Simulation summary

CaMgAsI (Pmm2, #25), +1.5% biaxial strain in the (001) plane / GW (G0W0 from PBE) / calculated band gap: 2.04 eV
BaPbAsI (Pmm2) / GW (G0W0 from PBE) / calculated band gap: 0.76 eV
WMoN₂ (P3m1, #156), +3% biaxial strain in the (0001) plane / r2SCAN / cell parameter a: 2.933 Å / c lattice constant: 22.61 Å / density: 12.13 g/cm3 / avg. NN distance r_NN: 2.182 Å / min. N–1NN distance: 2.149 Å / d_max from N to its first coordination shell: 2.273 Å
Cd₃SeTe₂ (I4̄m2, #119), -2.4% uniaxial strain along [100] / HSE06@PBE / calculated band gap: 1.19 eV
Al₂PSb (R3m, #160) / PBEsol / volume per atom: 24.5 Å³/atom
HScO₂ (Pa3̄, #205) / PBEsol / m_h* (harmonic average over directions): 0.922 m₀
Ga₇N₃As₃P (R3m, #160) / MACE-MPA-0 (machine-learned potential) / bulk elastic modulus: 75 GPa
MoO₃ (Cmcm, #63), +2% biaxial strain in the (010) plane / rev-vdW-DF2 / cell parameter a: 3.843 Å / lattice parameter b: 14.06 Å / c lattice constant: 3.823 Å / density: 4.630 g/cm3 / avg. NN distance r_NN: 1.816 Å / min. Mo–1NN distance: 1.679 Å [expt.: unstrained MoO3 (orthorhombic layer structure, Pbnm, Pnma): density 4.709 g/cm³ (298 K, from lattice parameters)]
SnSiGe₂ (P4̄m2, #115), +1% biaxial strain in the (001) plane / PBE / cell parameter a: 4.207 Å / c lattice constant: 5.879 Å / density: 4.660 g/cm3 / avg. NN distance r_NN: 2.529 Å / min. Ge–1NN distance: 2.489 Å / d_max from Ge to its first coordination shell: 2.649 Å
rhombohedral Sb, -2.25% biaxial strain in the (10-10) plane, other dimensions held / PBE / calculated band gap: 0.00 eV [expt.: unstrained Sb (amorphous): band gap 0.1 eV]
ZrAl₂Sn (Pmm2, #25) / PBEsol / enthalpy of formation: -0.23 eV/atom
PbSrHf₂O₆ (Amm2, #38) / r2SCAN (remark: doubtful) / m_e*: 0.87 m₀
InAlAsBi (Pmm2, #25), -1% biaxial strain in the (100) plane / PBEsol+D3 / strain energy per atom: 1.836 meV per atom / mean biaxial stress (tension positive): -1.004 GPa
RbHSO₄ (P2₁/c, #14) / PBEsol / lowest q = 0 optical phonon frequency ν_opt (minus sign if imaginary): 31.08 cm-1
YAlO₃ (R32, #155) / SevenNet-0 (machine-learned potential) / elastic constant C44: 71.34 GPa / Poisson's ratio (Voigt–Reuss–Hill average): 0.307 / polycrystalline P-wave velocity: 7.536 km/s / transverse acoustic velocity v_T in polycrystalline form: 3.975 km/s / Debye characteristic temperature from elastic data: 582.9 K [expt.: YAlO3 (Pnma): longitudinal speed of sound 8.13 km/s (at room temperature, from the elastic moduli and density); YAlO3 (perovskite structure, Pnma): transverse speed of sound 4.57 km/s (polycrystal)]
SrCuNiAs₂ (I4̄m2, #119), +2.25% biaxial strain in the (110) plane / PBEsol / volume per atom: 18.1 Å³/atom
cubic PbTiO3 (Pm-3m), at 12 GPa / PBEsol (remark: without LO-TO splitting) / top zone-centre optical mode: 568 cm-1 [expt.: PbTiO3 (tetragonal perovskite, P4mm) at ambient pressure: highest zone-centre phonon 626.8 cm⁻¹ (ceramic, 300 K, unpolarised Raman)]
Ba₂ZrTiO₆ (I4/mmm, #139), on the lattice of Sr2ZrTiO6 / BLYP / calculated E_g (direct): 2.452 eV
GeSiO4 (Cmmm) / r2SCAN / bulk elastic modulus: 283 GPa
NaFeSn2O6 (C2/c), spins alternating (001) planes / r2SCAN / cell parameter a: 11.47 Å / lattice parameter b: 8.983 Å / c lattice constant: 5.795 Å / density: 4.944 g/cm3 / avg. NN distance r_NN: 2.018 Å
GeSc₂Te₄ (Cccm, #66) / RPBE / volume per atom: 31.0 Å³/atom
CdHgCl₂Br₂ (P2₁/m, #11), -0.8% uniaxial strain along [010] / PBE+D3(BJ) / cell parameter a: 6.866 Å / lattice parameter b: 3.938 Å / c lattice constant: 12.44 Å / density: 5.440 g/cm3 / avg. NN distance r_NN: 2.723 Å / min. Cd–1NN distance: 2.664 Å
MgF₂ (Imma, #74), started as C2/m / PET-MAD-S 1.6+D3(BJ) (machine-learned potential) / volume per atom: 17.8 Å³/atom [expt.: MgF2 (P42/mnm): volume 10.87 Å³/atom (diffraction)]
InSc₂AlO₆ (R3, #146), +1% biaxial strain in the (0001) plane / HSE06 / calculated band gap: 5.32 eV
CoAgCu (P3m1, #156) / EAM (force field) / elastic constant C44: 33.83 GPa / Poisson's ratio (Voigt–Reuss–Hill average): 0.368 / polycrystalline P-wave velocity: 4.459 km/s / transverse acoustic velocity v_T in polycrystalline form: 2.037 km/s / Debye characteristic temperature from elastic data: 285.7 K
ScGe₂SbTe₅ (P3m1, #156) / rVV10 / lowest q = 0 optical phonon frequency ν_opt (minus sign if imaginary): 11.26 cm-1
GaAl3Sb4 (I-42m) / LDA / density: 4.635 g/cm3 / avg. NN distance r_NN: 2.640 Å / cell parameter a: 6.114 Å / c lattice constant: 24.45 Å
Hf₃ZrO₈ (P4̄m2, #115) / PET-OMat-S+D3(BJ) (machine-learned potential) / volume per atom: 11.1 Å³/atom
BaSi₂ (P6/mmm, #191), at 1.5 GPa / RPBE / volume per atom: 25.5 Å³/atom [expt.: BaSi2 (P6/mmm) at ambient pressure: volume 26.87 Å³/atom (diffraction)]
Sn₂Ge₂P₂IBr, 2D sheet, +1.5% biaxial strain in its plane / PET-OMAD-S (machine-learned potential) / strain energy per atom: 2.367 meV per atom / avg. in-plane σ_2D (tension > 0): 1.092 N/m
Ba₄Ni₂Ga₂O₉ (Fmmm, #69) / PBE+U / enthalpy of formation: -2.28 eV/atom
PtNiSi₄ (R3̄m, #166), at 2.5 GPa / PW91 / density of states within about 0.2 eV of the Fermi energy: 0.319 states/eV per atom